{"compound": "AlN(110) surface", "space_group": "F-43m", "system": "12.4 Å thin film", "method": "HSE06", "ionization potential (IP) [eV]": 6.49, "expt.": "AlN (P63mc): ionisation energy = 9.5 eV (air-exposed epitaxial film, unchanged after sputter and anneal, synchrotron ARUPS)"}
{"compound": "Cu2AlGaS4", "space_group": "P-3m1", "system": "neutral F interstitial, 32-atom cell", "method": "PBE", "calculated width of the largest electronic gap close to E_F [eV]": 0.808, "calculated ε(lowest unoccupied) − ε(highest occupied) [eV]": 0.000}
{"compound": "Sn2ZrPb3O9", "space_group": "Amm2", "method": "LAK", "hole effective mass m_h* harmonically averaged over directions [mₑ]": 1.023}
{"compound": "Ge5Si(100) surface", "space_group": "Imm2", "system": "8.1 Å thick hydrogen-passivated film", "method": "PW91", "ionization potential (IP) [eV]": 4.60}
{"compound": "rhombohedral Bi2Se3", "space_group": "R-3m", "system": "P substituting for Se (3-fold site), 16.7% P", "method": "PBE+D3(BJ)", "unit cell dimension a [angstrom]": 4.088, "c lattice constant [angstrom]": 27.99, "doped-site bond distance d_avg, averaged over the 3 nearest neighbours [angstrom]": 2.729, "relative change in volume per atom [%]": -4.175}
{"compound": "La2AlFeO6", "space_group": "P4/mmm", "method": "r2SCAN", "magnetic moment [μB/atom]": 0.50}
{"compound": "Co2Hf2Mg3Ba2", "space_group": "P2/m", "method": "PBE", "formation enthalpy [eV/atom]": 0.14}
{"compound": "hexagonal diamond (C)", "system": "(0001) facet, 18.7 Å thick hydrogen-passivated film", "method": "PBEsol", "ionization potential (IP) [eV]": 3.06}
{"compound": "hexagonal CdTe(10-10) surface", "system": "8.1 Å thin film", "method": "LDA", "remark": "doubtful: it includes the strain energy of another functional's geometry", "surface energy per unit area [J/m2]": 0.29}
{"compound": "MoTi(100) surface", "space_group": "Cmmm", "system": "7.9 Å thin film", "method": "PBE", "surface energy per unit area [J/m2]": 2.39}
{"compound": "orthorhombic BaI2", "method": "HSE06@PBE", "calculated direct band gap [eV]": 4.425}
{"compound": "ZrHf2CaBa2O9", "space_group": "Amm2", "method": "SevenNet-l3i5 (machine-learned potential)", "highest phonon frequency at q = 0 for the cell used in the calculation [cm-1]": 774.0}
{"compound": "AgAu2", "space_group": "Immm", "method": "LDA", "density of states within about 0.2 eV of the Fermi energy [states/eV per atom]": 0.275, "⟨v_F⟩ [10⁵ m/s]": 11.59}
{"compound": "GaIn5AsSb5", "space_group": "Cm", "method": "PBE", "atomic volume [Å3/atom]": 34.2}
{"compound": "CrTiZrN3", "space_group": "Imm2", "method": "MACE-MPA-0 (machine-learned potential)", "B_0 [GPa]": 223}
{"compound": "GaInN2", "space_group": "R-3m", "system": "(10-10) surface, 5.4 Å film", "method": "HSE06", "calculated band gap [eV]": 0.25, "expt.": "In0.5Ga0.5N (alloy, wurtzite, P63mc): band gap = 1.75 eV (film, 295 K, optical absorption)"}